Computed values

Si5C4Ge (space group I-4m2) by r²SCAN -> electronic density of states near the Fermi level (within about 0.2 eV) 0.142 states/eV per atom
trigonal CrTiNbN3 (space group P3m1), ε_biax = -2% in the (0001) plane by optB88-vdW -> electronic density of states near the Fermi level (within about 0.2 eV) 0.395 states/eV per atom, DOS spin polarization near E_F -8.76 %, highest spin moment of any atom 2.174 Bohr magnetons
tetragonal Zr2Ir (space group I4/mcm), ε_biax = +1% in the (001) plane by WC -> electronic density of states near the Fermi level (within about 0.2 eV) 1.136 states/eV per atom
ZrHf3Si4 (space group Pm), at 2 GPa by WC -> electronic density of states near the Fermi level (within about 0.2 eV) 0.228 states/eV per atom
tetragonal TlGaSeTe (space group P4mm), at 6 gigapascals by LDA -> electronic density of states near the Fermi level (within about 0.2 eV) 0.400 states/eV per atom, average band velocity magnitude at E_F 8.416 10⁵ m/s
monoclinic ordered NiGe0.25Si0.75 (space group Pm) by PBEsol -> electronic density of states near the Fermi level (within about 0.2 eV) 0.275 states/eV per atom
monoclinic Zr2TaMoC4 (space group C2/m), ε_biax = -1.5% in the (100) plane by PBE -> electronic density of states near the Fermi level (within about 0.2 eV) 0.331 states/eV per atom, strain-induced change in total energy 9.424 meV/atom, average in-plane stress (tensile positive) -8.643 GPa
trigonal BeGeAs2 (space group P3m1) by PBE+D3(BJ) -> electronic density of states near the Fermi level (within about 0.2 eV) 0.063 states/eV per atom
rhombohedral IrRhCo2 (space group R-3m), [0001], [1-100] shear strain component = +2.25% by vdW-DF2 -> electronic density of states near the Fermi level (within about 0.2 eV) 1.575 states/eV per atom, average band velocity magnitude at E_F 3.108 10⁵ m/s, DOS spin polarization near E_F -32.73 %, highest spin moment of any atom 1.878 Bohr magnetons, strain-induced change in total energy 1.470 meV/atom, stress in shear 1.553 GPa
hexagonal NiFe (space group P-6m2) by WC -> electronic density of states near the Fermi level (within about 0.2 eV) 0.821 states/eV per atom, average band velocity magnitude at E_F 3.430 10⁵ m/s, DOS spin polarization near E_F -53.10 %, highest spin moment of any atom 2.508 Bohr magnetons [experimental value: Fe0.5Ni0.5 (alloy, Fm-3m): ordered moment 2.6 μB (for Fe, neutron diffraction and magnetometry)]
cubic MnCoAgSn (space group F-43m), uniaxial strain ε = +0.8% along [111] by LDA -> electronic density of states near the Fermi level (within about 0.2 eV) 0.811 states/eV per atom, average band velocity magnitude at E_F 3.483 10⁵ m/s, DOS spin polarization near E_F -29.66 %, highest spin moment of any atom 3.266 Bohr magnetons, strain-induced change in total energy 0.335 meV/atom, uniaxial stress (+ tensile, − compressive) 0.871 GPa
ThPt2Ge2 (space group P4/nmm) by PBEsol -> electronic density of states near the Fermi level (within about 0.2 eV) 0.393 states/eV per atom
hexagonal PtSb (space group P63/mmc), at the lattice parameters of PtBi by RPBE -> electronic density of states near the Fermi level (within about 0.2 eV) 0.548 states/eV per atom, average band velocity magnitude at E_F 7.605 10⁵ m/s
trigonal HgMg2Se3 (space group P-3m1) by LDA (VWN) (remark: doubtful) -> electronic density of states near the Fermi level (within about 0.2 eV) 0.099 states/eV per atom
trigonal Nb2C (space group P-3m1), ε_biax = +2.4% in the (0001) plane by r²SCAN -> electronic density of states near the Fermi level (within about 0.2 eV) 0.388 states/eV per atom
hexagonal BaTiTe3 (space group P63/mmc), ε_biax = -2% in the (0001) plane by PBE -> electronic density of states near the Fermi level (within about 0.2 eV) 0.460 states/eV per atom, strain-induced change in total energy 5.840 meV/atom, average in-plane stress (tensile positive) -1.456 GPa
hcp Ni by PBE -> electronic density of states near the Fermi level (within about 0.2 eV) 1.956 states/eV per atom, DOS spin polarization near E_F -83.04 %, highest spin moment of any atom 0.673 Bohr magnetons [experimental value: Ni (Fm-3m): ordered moment 0.62 μB (for Ni, neutron scattering)]
trigonal Ga2B2N3P (space group P3m1) by PBE+D3(BJ) -> electronic density of states near the Fermi level (within about 0.2 eV) 0.225 states/eV per atom
orthorhombic Ru3Ir (space group Pmm2) by PBEsol -> electronic density of states near the Fermi level (within about 0.2 eV) 0.818 states/eV per atom
monoclinic Se (space group C2/m) by r²SCAN (remark: doubtful) -> electronic density of states near the Fermi level (within about 0.2 eV) 0.137 states/eV per atom
MgCu2-type BaPd2, (001)-plane biaxial strain: +2.4%, cell clamped out of plane by PBE+rVV10L (remark: doubtful) -> electronic density of states near the Fermi level (within about 0.2 eV) 0.246 states/eV per atom
trigonal CoPd2Si6 (space group P-3m1) by PBEsol -> electronic density of states near the Fermi level (within about 0.2 eV) 0.202 states/eV per atom
hexagonal ScGaP (space group P-62m) by PBE -> electronic density of states near the Fermi level (within about 0.2 eV) 0.382 states/eV per atom
Ta3Cr3N4 (space group P4mm) by LAK (remark: doubtful: a missing or small moment may come from starting with too little spin, or none) -> electronic density of states near the Fermi level (within about 0.2 eV) 0.567 states/eV per atom
orthorhombic PtPdSi2 (space group Pmn21) by RPBE -> electronic density of states near the Fermi level (within about 0.2 eV) 0.230 states/eV per atom
tetragonal LaNi2Ge2 (space group I4/mmm) by PBEsol -> electronic density of states near the Fermi level (within about 0.2 eV) 0.792 states/eV per atom
tetragonal YRu2Si2 (space group I4/mmm), at 12 gigapascals by r²SCAN -> electronic density of states near the Fermi level (within about 0.2 eV) 0.441 states/eV per atom
tetragonal CoAu3AgCd3 (space group P4mm), uniaxial strain ε = -0.8% along [001] by PBE -> electronic density of states near the Fermi level (within about 0.2 eV) 0.557 states/eV per atom, DOS spin polarization near E_F -47.81 %, highest spin moment of any atom 1.511 Bohr magnetons, strain-induced change in total energy 0.117 meV/atom, uniaxial stress (+ tensile, − compressive) -0.241 GPa
cubic Mo (space group Im-3m) by rSCAN -> electronic density of states near the Fermi level (within about 0.2 eV) 0.581 states/eV per atom, average band velocity magnitude at E_F 8.319 10⁵ m/s
cubic V6FePd (space group Pm-3) by PBEsol -> electronic density of states near the Fermi level (within about 0.2 eV) 0.806 states/eV per atom
rhombohedral ReSTe (space group R3m) by PBE+D3(BJ) -> electronic density of states near the Fermi level (within about 0.2 eV) 0.751 states/eV per atom, average band velocity magnitude at E_F 3.197 10⁵ m/s
tetragonal IrCoAl2 (space group P4/mmm), uniaxial strain ε = +1% along [110] by PBE -> electronic density of states near the Fermi level (within about 0.2 eV) 0.244 states/eV per atom, average band velocity magnitude at E_F 5.097 10⁵ m/s, DOS spin polarization near E_F 31.66 %, highest spin moment of any atom 0.386 Bohr magnetons